r²SCAN run on Ti₆CN₅ (No. 10), +3% uniaxial strain along [010] finished: E(ε) − E(0) = 11.88 meV/atom, uniaxial stress σ (positive in tension) = 13.38 GPa
PBEsol run on Heusler MnRh₂Sn finished: average volume per atom = 14.9 Å³ per atom; vs observed: volume 15.20 Å³/atom (diffraction)
HSE06@PBE run on InGaAl₂N₄ (No. 6), +4.5% shear strain between [001] and [010] finished: calculated Eg (direct) = 2.703 eV
rSCAN run on YScInN₃ (No. 12), C2/m order with 57% unlike pairs (remark: doubtful: it includes the strain energy of another functional's geometry) finished: ΔHf = -1.35 eV/atom
PBE+U run on La2CrFeO6 (P21/c) finished: cell parameter a = 5.577 Å, cell parameter along the b axis = 5.631 Å, c-axis length = 9.675 Å, interaxial angle β in the conventional cell = 125.2 °
PET-OMAD-S (machine-learned potential) run on InGaAlSb₃ (No. 156) finished: single-crystal elastic constant C44 = 20.02 GPa
PET-OMAD-S (machine-learned potential) run on InGa₃Al₂P₆ (No. 8) (remark: without LO-TO splitting) finished: ω_max(Γ) = 432 1/cm
GW (G0W0 from PBE) run on LiScF₄ (No. 166), +3% shear strain between [0001] and [1-100] finished: calculated VBM–CBM gap = 10.29 eV